Calculated properties

compound & space group & system & method & remark & highest-frequency Γ mode without LO–TO splitting [cm-1] & experiment \\
\hline
Pd2Cd3 & P-3m1 & - & PET-OMAD-S (machine-learned potential) & without LO-TO splitting & 187 & - \\
SnGeO4 & I41/a & - & PBEsol & without LO-TO splitting & 766 & - \\
CdS2Sn & P-6m2 & - & PET-MAD-S 1.6 (machine-learned potential) & without LO-TO splitting & 207 & - \\
cubic NSc & - & - & PBEsol & without LO-TO splitting & 304 & NSc (Fm-3m): highest zone-centre phonon 340.7 cm⁻¹ (film, spectroscopic ellipsometry) \\
AsGaLi & P6_3/mmc & - & PBEsol & without LO-TO splitting & 370 & - \\
ordered Sc0.5Al0.5N & P3m1 & - & PET-OMAD-S (machine-learned potential) & without LO-TO splitting & 665 & - \\
Hg2SSe & P3m1 & - & PET-OMAD-S (machine-learned potential) & without LO-TO splitting & 242 & - \\
AgPdSn2 & P-3m1 & - & MACE-MPA-0 (machine-learned potential) & without LO-TO splitting & 174 & - \\
HfMoN2 & P-6m2 & on the lattice of HfNbN2 & PET-OMAD-S (machine-learned potential) & without LO-TO splitting & 549 & - \\
AgSn & P-3m1 & on the lattice of AgAl & PET-OMAD-S (machine-learned potential) & without LO-TO splitting & 264 & - \\
Al2Hf3MoN2 & P3m1 & - & MACE-MPA-0 (machine-learned potential) & without LO-TO splitting & 382 & - \\
AlGa2Zr & Fm-3m & - & PBEsol & without LO-TO splitting & 188 & - \\
Al2CGe & P6_3/mmc & - & r²SCAN & without LO-TO splitting & 622 & - \\
anatase (O2Ti) & - & at 1.5 GPa & GFN1-xTB (tight binding) & without LO-TO splitting & 544 & O2Ti (anatase, I41/amd) at ambient pressure: highest zone-centre phonon 639 cm⁻¹ (powder, Raman) \\
CdO & Fm-3m & +1.5% biaxial strain in the (111) plane & SevenNet-0 (machine-learned potential) & without LO-TO splitting & 231 & unstrained CdO (rocksalt, Fm-3m): highest zone-centre phonon 262 cm⁻¹ (infrared measurements) \\
Cs2TeI6 & Fm-3m & +2.4% biaxial strain in the (001) plane & PBEsol & without LO-TO splitting & 162 & - \\
Al2As2InN & I-4m2 & - & PBEsol & without LO-TO splitting & 434 & - \\
AsBaLi & P-6m2 & at 0.5 GPa & PBEsol & without LO-TO splitting & 370 & - \\
AgPtW2 & Pmm2 & - & PBEsol & without LO-TO splitting & 210 & - \\
K3As & P63/mmc & - & PBEsol & without LO-TO splitting & 140 & - \\
NVW & P4/nmm & - & PET-OMAD-S (machine-learned potential) & without LO-TO splitting & 575 & - \\
AlGaInN3 & P3m1 & - & PET-MAD-S 1.6+D3(BJ) (machine-learned potential) & without LO-TO splitting & 773 & - \\
CaSTe4 & Cmcm & - & PBEsol & without LO-TO splitting & 264 & - \\
B2 AuMg & Pm-3m & -1.6% uniaxial strain along [001] & PET-OMat-S (machine-learned potential) & without LO-TO splitting & 191 & - \\